Calculated properties

* (11-20) rhombohedral ordered In0.6Al0.4Sb surface [No. 160], thickness t = 6.8 Å: HSE06 average nearest-neighbour interatomic distance 2.725 Å, separation of the film's two opposite outermost atomic planes 5.209 Å, shortest nearest-neighbor distance 2.641 Å
* Ta2NbSb [P42/mmc], neutral Sb vacancy, 32-atom cell: rev-vdW-DF2 D(E) averaged from about 0.4 eV below to about 0.4 eV above E_F 0.870 states/eV per atom
* Hf3Si [I4/mmm], neutral Hf vacancy (site 2 of 2), 36-atom cell, Hf-rich: PBEsol (remark: doubtful) energy of formation 1.09 eV
* WMo3Se6Te2 [P-6m2], Sb substituting for Te, 1 in 6: HSE06+D3(BJ) (remark: doubtful: it includes the strain energy of another functional's geometry) ΔE_sub 1.14 eV
* orthorhombic Cu2HgSnSe2S2 [No. 42]: LDA (remark: doubtful: it includes the strain energy of another functional's geometry) enthalpy of formation -0.31 eV atom⁻¹
* orthorhombic AgCu2Al [No. 59]: EAM (force field) cell volume per atom 14.7 Å^3/atom
* (110) monoclinic Ti2Nb2In surface [No. 12], thickness t = 12.7 Å: HSE12s (remark: doubtful: it includes the strain energy of another functional's geometry) specific surface energy 2.12 J m⁻²
* MgTiAu4 [Cmmm], (010) surface, 12.9 Å film: PBEsol work function Φ 5.04 eV
* hexagonal Ba2CuZn [No. 194]: PET-OMat-S (machine-learned potential) cell volume per atom 38.7 Å^3/atom
* In2Ga2SSe3 [Pm], sheet, 2 layers: rev-vdW-DF2 computed band gap 1.10 eV
* LaZn2In [Pmma]: r2SCAN D(E) averaged from about 0.4 eV below to about 0.4 eV above E_F 0.418 states/eV per atom
* hexagonal Mg2NiAl3 [No. 194]: HSE06 D(E) averaged from about 0.4 eV below to about 0.4 eV above E_F 0.252 states/eV per atom
* (100) orthorhombic Zr2IrPtSi2 surface [No. 31], thickness t = 5.8 Å: optB88-vdW (remark: doubtful: it includes the strain energy of another functional's geometry) specific surface energy 2.43 J m⁻²
* orthorhombic Rh5Cu2 [No. 71]: PET-OMAD-S (machine-learned potential) enthalpy of formation 0.05 eV atom⁻¹
* orthorhombic MgFeCr4O8 [No. 44], neutral iron antisite on the chromium site (Fe_Cr) (site 2 of 2), 28-site supercell: PBEsol D(E) averaged from about 0.4 eV below to about 0.4 eV above E_F 0.336 states/eV per atom, near-E_F spin polarization -28.97 %, total magnetic moment per cell 7.082 Bohr magnetons, largest on-site spin moment 3.428 Bohr magnetons
* cubic CaMnF6 [No. 225]: MS-B86bl largest on-site spin moment 2.711 Bohr magnetons
* tetragonal Ga2S2Te [No. 109]: PBEsol bulk modulus B 28 GPa
* tetragonal Y4Cd2MgZnAs4O4 [No. 121]: r²SCAN+D3(BJ)-ATM static relative permittivity 26.8
* CdSiP2 [I-42d], Zn substituting for Si, 1 in 8: r2SCAN ΔE_sub 1.85 eV
* tetragonal K4Ca4AsP3 [No. 107]: MACE-MPA-0 (machine-learned potential) cell volume per atom 31.4 Å^3/atom
* hexagonal Rh2Al5 [No. 194], zinc dopant on an aluminum site (Zn_Al) (next to 8 Al and 4 Rh), 1 of 20 replaced: r²SCAN+D3(BJ)-ATM+SOC (remark: doubtful: it includes the strain energy of another functional's geometry) ΔE_sub 0.62 eV
* rhombohedral VTe2H [No. 160], 2D sheet, 2-layer-thick film: rVV10 m_e* 0.70 m_e
* (010) orthorhombic TiCoAl4 surface [No. 38], thickness t = 9.8 Å: vdW-DF3-opt2 D(E) averaged from about 0.2 eV below to about 0.2 eV above E_F 0.680 states/eV per atom
* triclinic K3BiO4 [No. 2], neutral oxygen self-interstitial (O_i), 32-site supercell: LDA computed gap between the highest occupied and lowest unoccupied levels 0.897 eV
* Sc6Al2O [Fm-3m], (111) surface, 20.2 Å film: LDA computed band gap 0.00 eV
* (11-20) rhombohedral Ca4In3 surface [No. 148], thickness t = 14.5 Å: HSE06 computed band gap 0.00 eV
* monoclinic Fe10Si [No. 12]: PBEsol (remark: without LO-TO splitting) maximum zone-center phonon frequency (no LO-TO splitting) 356 cm⁻¹
* MgLaY [I4mm], Cd substituting for Mg, 1 in 9: HSE06 D(E) averaged from about 0.4 eV below to about 0.4 eV above E_F 0.991 states/eV per atom
* triclinic bismuth orthotantalate [No. 2], nickel dopant on a bismuth site (Ni_Bi) (site 2 of 2), x_Ni = 12.5%: r2SCAN (remark: doubtful) computed widest gap in the density of states around E_F 1.134 eV; vs expt.: undoped BiTaO4 (P-1): band gap = 2.77 eV (powder, UV-visible diffuse reflectance)
* tetragonal SrCuGa6 [No. 123], neutral vacant gallium site (Va_Ga) (next to 2 Cu and 3 Ga), 32-atom simulation cell, with respect to the elemental phases: SevenNet-l3i5 (machine-learned potential) energy of formation 0.74 eV
* orthorhombic In2Ga2PAs3 [No. 42], neutral indium self-interstitial (In_i), 32-site supercell: HSE06 computed gap between the highest occupied and lowest unoccupied levels 0.000 eV
* (100) tetragonal YbCu2Si2 surface [No. 139], thickness t = 5.9 Å: PBEsol work function Φ 4.28 eV